When ThMnB$_{4}$ in Cmmm, #65 is calculated with r²SCAN, the largest atomic moment is 2.49 μB, the magnetisation is 0.00 T, the size of the spin polarisation at Fermi level is 0.0 % and the lead of parallel spins over the best other order is -5 meV per magnetic atom.
When Co$_{2}$Ge$_{3}$O$_{8}$ in R-3m, #166 is calculated with r2SCAN+U, the largest atomic moment is 2.49 μB, the magnetisation is 0.00 T and the lead of parallel spins over the best other order is -10 meV per magnetic atom.
When Gd$_{2}$Co$_{3}$Ga in R-3m, #166 is calculated with r²SCAN, the largest atomic moment is 7.32 μB, the magnetisation is 1.20 T and the size of the spin polarisation at Fermi level is 44 %.
When GdBrF$_{2}$ in R-3m, #166 is calculated with r2SCAN+rVV10, the largest atomic moment is 6.88 μB, the magnetisation is 1.13 T and the lead of parallel spins over the best other order is 0.0 meV per magnetic atom.
We ran r2SCAN+U on FeNbBr$_{6}$ in P-1, #2 (remark: the magnetic order is undecided) and found that its largest atomic moment is 3.61 μB, its magnetisation is 0.16 T and its lead of parallel spins over the best other order is 0.1 meV per magnetic atom.
We ran r2SCAN+U on Ni$_{2}$CrO$_{5}$ in I4$_{1}$/amd, #141 and found that its largest atomic moment is 1.62 μB, its magnetisation is 0.00 T and its lead of parallel spins over the best other order is -38 meV per magnetic atom.
We ran r2SCAN+U on FeVSb$_{2}$O$_{8}$ in Imm2, #44 and found that its largest atomic moment is 4.00 μB, its magnetisation is 0.26 T and its lead of parallel spins over the best other order is -50 meV per magnetic atom.
When VReCl$_{6}$ in Pnnm, #58 is calculated with r2SCAN+U, the largest atomic moment is 2.53 μB and the magnetisation is 0.32 T.
We ran PBE on Mn2FeSn in P21/m and found that its largest atomic moment is 2.88 μB, its magnetisation is 0.26 T, its size of the spin polarisation at Fermi level is 15 % and its lead of parallel spins over the best other order is -13 meV per magnetic atom. In experiments on Mn2FeSn (alloy, P63/mmc), the saturation moment per atom is 1.045 μB (5 K, neutron powder diffraction).
We ran r²SCAN on Mn3Rh4As in Im-3m and found that its largest atomic moment is 3.92 μB, its magnetisation is 1.46 T, its size of the spin polarisation at Fermi level is 87 % and its lead of parallel spins over the best other order is 46 meV per magnetic atom.
When Mg$_{2}$Ni$_{5}$O$_{8}$ in Immm, #71 is calculated with r2SCAN+U (remark: the magnetic order is undecided), the largest atomic moment is 1.63 μB, the magnetisation is 0.17 T, the size of the spin polarisation at Fermi level is 55 % and the lead of parallel spins over the best other order is -2.3 meV per magnetic atom.
We ran HSE06 on CoVO(AsO$_{4}$) in C2/c, #15 and found that its largest atomic moment is 2.65 μB, its magnetisation is 0.62 T and its lead of parallel spins over the best other order is 4 meV per magnetic atom.
When MnCo$_{4}$P in P4/nmm, #129 is calculated with r²SCAN, the largest atomic moment is 3.28 μB, the magnetisation is 1.74 T, the size of the spin polarisation at Fermi level is 32 % and the lead of parallel spins over the best other order is 90 meV per magnetic atom.
We ran r2SCAN+U on RbCuCoF$_{7}$ in P2$_{1}$, #4 and found that its largest atomic moment is 3.04 μB and its magnetisation is 0.17 T.
We ran r²SCAN on Rb$_{3}$Mo$_{2}$I$_{9}$ in R3m, #160 and found that its largest atomic moment is 2.24 μB and its magnetisation is 0.00 T.
We ran PBE on Nb$_{2}$O$_{2}$F$_{3}$ in C2/c, #15 and found that its largest atomic moment is 0.21 μB, its magnetisation is 0.00 T, its size of the spin polarisation at Fermi level is 0.0 % and its lead of parallel spins over the best other order is -2 meV per magnetic atom.